compound, space group, system, theory, result, observed
AuSBr, P21/c, -, r2SCAN+D4, density 6.49 g/cm³; energy above competing phases -5 meV/atom, -
W2OsBe3, "P6_3/mmc, #194", -, GGA-PBE, volume 11.8 Å³ per atom, -
LaRuIr2Si2, "Imma, #74", -, r²SCAN, largest atomic moment 0.19 μB; magnetisation 0.02 T; size of the spin polarisation at Fermi level 9 %; lead of parallel spins over the best other order 0.0 meV per magnetic atom, -
Ni20Pd3B6, "Fm-3m, #225", -, GGA-PBEsol, volume 9.8 Å³ per atom, -
schafarzikite (FeSb2O4), -, -, HSE, band gap by HSE06 1.52 eV, -
PdF3, "R-3, #148", -, GGA-PBE, formation energy -1.26 eV per atom, "formation enthalpy = -1.253 eV/atom (298.15 K, fluorine bomb calorimetry)"
SrLaCuO4, I4mm, no spin, r²SCAN, calculated band gap 0.00 eV, -
LiSc2SbTe2, "P-3m1, #164", -, r²SCAN, net magnetic moment 0.00 μB per atom, -
Mg5SiAs2, "I-4m2, #119", -, r2SCAN+rVV10, net magnetic moment 0.00 μB per atom, -
NiMnFeF6, Cm, -, r2SCAN+U, calculated band gap 2.38 eV, -
RbPaF6, Cmme, -, r²SCAN, electronic permittivity by r2SCAN 2.23, -
CaLa2Se4, P4/mmm, -, r2SCAN+rVV10, density 4.86 g/cm³; energy above competing phases 236 meV/atom; cohesive energy 5.17 eV/atom, -
NaMn3N4, Pm-3m, -, r²SCAN, largest atomic moment 3.20 μB; magnetisation 0.42 T; size of the spin polarisation at Fermi level 62 %; lead of parallel spins over the best other order -40.7 meV per magnetic atom, -
RbCoCl3, "Pm-3m, #221", -, HSE, calculated least direct gap 3.96 eV; density 3.42 g/cm³, -
Sn2P2Se6, R-3, -, HSE06+D3, volume 25.8 Å³ per atom, Sn2P2Se6 (P21/c): volume = 25.25 Å³/atom (diffraction)
RbCaC4F3, "P1, #1", -, "a learned potential, on a structure that the potential relaxed and DFT didn't", "volume by a learned potential, on a structure that it relaxed and DFT didn't 14.28 Å³ per atom; formation energy by a learned potential, on a structure that it relaxed and DFT didn't -2.013 eV per atom; energy above rivals by a learned potential, on a structure that it relaxed and DFT didn't 61 meV per atom", -